Simulation summary

According to PBE, a 2D form of NiOCl has a N(E) within ~0.2 eV of E_F of 0.657 states/eV per atom, a spin polarization near E_F of 39.11 % and a maximum local spin moment of 0.518 Bohr magnetons.
At the PBEsol level, ordered Ba0.5Ca0.5ZrO3 (Amm2) (in the BaSrZr2O6 lattice) shows a m_e* of 0.84 m0.
According to SevenNet-0+D3(BJ) (machine-learned potential), ScGaN2 (R-3m) (on the lattice of ScInN2) (remark: without LO-TO splitting) has a highest Γ-point phonon frequency of 542 cm⁻¹.
According to PBE, BaBeS4 (P2_1/c) has a theoretical density of 3.427 g/cc, an average nearest-neighbor distance ⟨d_NN⟩ of 2.327 Å, a length of lattice vector a of 5.911 Å, a b-axis lattice constant of 6.090 Å, a unit-cell parameter c of 7.395 Å and a lattice parameter β (conventional cell) of 91.41 degrees.
At the rigid-ion Morse (force field) level, rutile tin(IV) oxide (P4_2/mnm) (under 8 GPa pressure) shows a V/N of 11.6 A^3/atom. In the lab, SnO2 (P42/mnm) at ambient pressure shows a volume of 11.91 Å³/atom (diffraction).
According to PBEsol, NaCl-type rubidium iodide has a theoretical minimum direct band gap of 3.620 eV. In the lab, RbI (Fm-3m) shows a band gap of 6.1 eV (rocksalt).
According to r2SCAN, SiSb (P6/mmm) has a theoretical density of 5.501 g/cc, an average nearest-neighbor distance ⟨d_NN⟩ of 2.796 Å, a length of lattice vector a of 3.056 Å, a unit-cell parameter c of 5.591 Å and a mean Si-site bond distance (CN = 8) of 2.991 Å.
At the PBEsol level, CeAsO4 (I41/a) shows a maximum local spin moment of 0.900 Bohr magnetons.
At the PBE level, La2YScO6 (P3m1) shows a theoretical minimum direct band gap of 3.239 eV.
At the PBEsol level, Pb2SnS2Se (I4mm) (+1.5% uniaxial strain parallel to [100]) shows a theoretical VBM–CBM gap of 0.00 eV.
According to HSE06@PBE, Sn2CO2 (I-4m2) (under 3 GPa pressure) has a theoretical VBM–CBM gap of 1.47 eV.
At the PBEsol level, Ca2AsBr (P-6m2) shows a m_h* (harmonic average over directions) of 0.802 m0.